First-principles data

formula, space group, case, functional, remark, result, measured
RuNi3Si8, "Pm-3m, #221", -, GGA-PBE, doubtful, mean density of states in a window of roughly ±0.4 eV centred on E_F 0.214 states/eV per atom, -
TaInS2Se2, "Pm, #6", "two-dimensional crystal, 3-layer", r²SCAN, doubtful, ionisation energy 5.85 eV, -
Al2Se3, Cc, "(010) surface, 10.0 Å film", PBE0@PBE, -, E_vac − E_CBM 3.48 eV, -
In3Ni2, -, "(0001)-oriented slab, ≈11 Å thick, In → Si substitution at the outermost In sites", GGA-PBEsol, doubtful, mean density of states in a window of roughly ±0.2 eV centred on E_F 0.387 states/eV per atom, -
GaInO3, "R32, #155", "Zn substitutional on In, Zn doping level: 25%", GGA-PBEsol, -, cell length a 5.232 Å; unit-cell parameter c 13.85 Å; average of the 6 shortest interatomic distances from the doping site 2.117 Å; ΔV/V (per-atom volumes) -2.432 %, -
ordered WS0.75Se1.25, "P3m1, #156", "neutral vacant W site (site 1 of 4), simulation box of 36 atoms", PBE+D3(BJ), -, mean outward displacement of first-shell atoms from the defect site -0.011 Å; maximum host-atom displacement 0.135 Å, -
SnF2, P41212, "Ga substituting for Sn, 1 in 8", GGA-PBE, -, net magnetic moment of the simulation cell (spin only) 0.999 Bohr magnetons; maximum atom-resolved spin moment 0.419 Bohr magnetons, -
ordered Si0.5Ge0.5, "Cm, #8", -, GGA-PBEsol, -, formation energy from the elements 0.02 eV/atom, -
open-framework Si (Si24), "Cmcm, #63", "(001) surface plane, H-capped slab of thickness 19.1 Å", HSE06@PBE, -, theoretical lowest direct band-gap energy E_dir 1.162 eV, "bulk Si (Cmcm): smallest direct gap 1.51 eV (single crystal, optical absorption)"
SrCuSb, P63/mmc, "neutral Cu-on-Sb antisite, 24-atom cell, from the pure elements", GGA-PBE, -, formation energy 2.63 eV, -
Ag2Au, "Cm, #8", "neutral vacant Ag site (site 2 of 8), simulation box of 36 atoms", GGA-PBEsol, -, mean outward displacement of first-shell atoms from the defect site -0.034 Å; maximum host-atom displacement 0.063 Å, -
NaNbO3, R3c, "Ti substituting for Nb, 1 in 8", MACE-MPA-0 (machine-learned potential), -, substitution energy E_sub 0.55 eV, -
4H-ZnS, -, "(10-10) surface plane, 16.7 Å thin film", r²SCAN, doubtful: it includes the strain energy of another functional's geometry, surface energy σ 0.63 J/m2, -
NiPdGeSi, -, "(010)-oriented slab, around 12 Å in thickness, indices relative to the ordered structure's axes, outermost Ge exchanged for Ta", GGA-PBE, -, E_vac − E_F 4.06 eV, -
TaW2C3, P-6m2, "neutral W vacancy, 24-atom cell", GGA-PBEsol, -, mean density of states in a window of roughly ±0.4 eV centred on E_F 0.390 states/eV per atom, -
SD-Li2PNO2, -, "C substitutional on N, C doping level: 12.5%", AM05, -, net magnetic moment of the simulation cell (spin only) 1 Bohr magnetons; maximum atom-resolved spin moment 0.653 Bohr magnetons, -
ReNCl4, "I4, #79", "neutral antisite Cl on the N sublattice, simulation box of 24 atoms", rev-vdW-DF2, "doubtful: the moment doesn't fit the electron count, so bands are partly filled on this k-mesh", net magnetic moment of the simulation cell (spin only) 1.691 Bohr magnetons; maximum atom-resolved spin moment 0.525 Bohr magnetons, -
Si4CGe3, "R3m, #160", "In substitutional on Si (next to 4 Ge), In doping level: 25%", revTPSS, -, mean density of states in a window of roughly ±0.4 eV centred on E_F 0.185 states/eV per atom, -
NaLaOSe, R3m, "neutral Cu interstitial, 28-atom cell, from the pure elements", r²SCAN, -, formation energy 2.42 eV, -
ZnLiP, "F-43m, #216", -, WC, -, formation energy from the elements -0.50 eV/atom, -
HgCdSeTe, R3m, "(11-20) surface, 6.8 Å film", SCAN, -, ionisation energy 5.45 eV, -
β-GaS, -, "two-dimensional crystal, 4-layer", PBE+D3(BJ), -, E_vac − E_CBM 3.97 eV, -
rock-salt ScN, "Fm-3m, #225", "(110) surface plane, 9.5 Å thin film", PBE+rVV10L, -, E_vac − E_CBM 3.03 eV, -
Sc2CN, "P4/mmm, #123", "(110) surface plane, 11.5 Å thin film", GGA-PBEsol, doubtful: it includes the strain energy of another functional's geometry, surface energy σ 1.42 J/m2, -
Al2S3, "R-3c, #167", "neutral H at an interstitial site, supercell of 40 atoms, under sulfur-rich conditions", GGA-PBEsol, -, formation energy 2.02 eV, -
ordered CdTe0.75Se0.25, "P-43m, #215", -, bond-order (force field), -, arithmetic mean of the Voigt and Reuss shear moduli 17.70 GPa; polycrystalline Young's modulus (Hill) 46.35 GPa; highest zone-center phonon frequency of the computed cell 204.4 cm-1; enthalpy of mixing ΔH_mix from the F-43m end members CdTe and CdSe 9.449 meV per atom; Poisson's ratio (Voigt–Reuss–Hill average) 0.309; isotropic aggregate V_P 3.308 km s⁻¹, -
ordered W0.25Mo0.75S2, "Pmm2, #25", -, HSE, -, theoretical max. energy gap near E_F 1.355 eV; theoretical ε(lowest unoccupied) − ε(highest occupied) 1.355 eV, -
In4Se3S, R3m, -, MACE-MPA-0+D3(BJ) (machine-learned potential), -, formation energy from the elements -0.52 eV/atom, -
Zr5CN4, "I4/mmm, #139", "(110) surface plane, 9.2 Å thin film", GGA-PBE, -, mean nearest-neighbor separation 2.210 Å; film thickness (nucleus to nucleus) 7.107 Å; shortest interatomic distance 2.107 Å, -
LiAg2Cd, P4/mmm, "(110) surface, 4.5 Å film", GGA-PBEsol, -, E_vac − E_F 3.62 eV, -
fcc Fe, "Fm-3m, #225", -, SCAN, -, theoretical band gap 0.00 eV, "band gap 0 eV (gamma, metallic, no gap)"
Cu2ZnCdMg2O6, "Cm, #8", -, GGA-PBE, -, density ρ 4.870 g/cm3; mean nearest-neighbor separation 2.001 Å; cell length a 11.87 Å; length of lattice vector b 3.394 Å; unit-cell parameter c 7.961 Å; lattice parameter β (conventional cell) 107.2 degrees, -